DFT results

Within LDA (VWN), W3Mo3Rh2 (P-4m2) is found to have a theoretical VBM–CBM gap of 0.00 eV.
Within DFT (LDA), BaPdO3 (Pm-3m, no. 221) is found to have a formation enthalpy of -1.65 eV atom⁻¹.
Within DFT (LDA), TiNbPt6 (P4/mmm, no. 123) is found to have a DOS near EF (about ±0.2 eV) of 1.137 states/eV per atom.
Within DFT (r2SCAN), tetragonal PbTiO3 (+3% biaxial strain in the (100) plane) (remark: without LO-TO splitting) is found to have a top zone-centre optical mode of 768 cm-1. In experiments on unstrained PbTiO3 (tetragonal perovskite, P4mm), the highest zone-centre phonon is 626.8 cm⁻¹ (ceramic, 300 K, unpolarised Raman).
Within DFT-PBEsol, SrMgSi3 (I-4m2, no. 119) is found to have a cell volume per atom of 20.5 A^3/atom.
CsMgAuTe2 (Cmme, no. 67) was studied in PET-OMat-S (machine-learned potential), where its cell volume per atom equals 37.6 A^3/atom.
In2Al5Sb4As3 (R3m) (at 3 GPa) was studied in hybrid DFT (HSE06), where its unit-cell parameter a equals 4.236 Å, its lattice constant c equals 72.52 Å, its calculated density equals 4.758 g/cm^3, its mean NN distance equals 2.530 Å, its smallest first-neighbour distance of antimony equals 2.607 Å and its longest Sb bond length in the first coordination shell equals 2.778 Å.
BaSrTe2 (R-3m) (+3% uniaxial strain along [11-20], other dimensions held) was studied in PBEsol+D3, where its theoretical minimum direct band gap equals 2.395 eV.
Within DFT-PBEsol, Cd4SSe2Te (R3m, no. 160) is found to have a G_Hill of 15.00 GPa, a VRH Young's modulus of 40.91 GPa, a stiffness matrix element C11 of 74.52 GPa, a stiffness matrix element C12 of 39.76 GPa, a stiffness matrix element C13 of 35.47 GPa and a stiffness matrix element C33 of 80.78 GPa.
Na4GaI3Cl2 (Cm, no. 8) was studied in DFT-PBEsol, where its formation enthalpy equals -1.35 eV atom⁻¹.
VGaRu2 (P4/mmm, no. 123) was studied in PBEsol+DMFT, where its theoretical VBM–CBM gap equals 0.00 eV.
SnHgS2 (R3m, no. 160) was studied in DFT-PBEsol, where its orientationally averaged effective hole mass (harmonic average) equals 0.678 m_e, its G_Hill equals 13.48 GPa, its VRH Young's modulus equals 36.58 GPa, its ν_VRH equals 0.357 and its longitudinal acoustic velocity (polycrystalline average) equals 3.115 km/s.
Within hybrid DFT (HSE06), CdPdAu6 (I4/mmm) (at 2 GPa) is found to have a theoretical VBM–CBM gap of 0.00 eV.
Within HSE06+D3(BJ), Bi4SeS3Te2 (Pm, no. 6) is found to have a highest phonon frequency at q = 0 for the cell used in the calculation of 248.4 cm-1 and a mixing energy relative to Bi2Se2Te and Bi2S2Te in the R-3m structure of 0.771 meV atom⁻¹.
BaLaAgS3 (Cmcm, no. 63) (+3% uniaxial strain along [001], other dimensions held) was studied in DD-RSH-CAM, where its theoretical minimum direct band gap equals 3.480 eV.
Within hybrid DFT (HSE06), KLiZrF6 (P312, no. 149) (remark: doubtful) is found to have an orientationally averaged effective hole mass (harmonic average) of 7.759 m_e.